## ordered Ga0.2Al0.8As0.4Sb0.6 in I-4m2, -1% biaxial strain in the (001) plane
PBEsol results
cell volume per atom: 26 A^3/atom

## C7H5N in Pc
HSE06+D3 results
cell volume per atom: 11 A^3/atom
experimental value: volume = 10.72 Å³/atom (135 K, diffraction)

## ordered GaTe0.5Se0.5 in P6_3mc
HSE06+D3 results
cell volume per atom: 28 A^3/atom

## ordered Zn0.5Cd0.5S0.5Te0.25Se0.25 in P4/mmm
r2SCAN results
cell volume per atom: 21 A^3/atom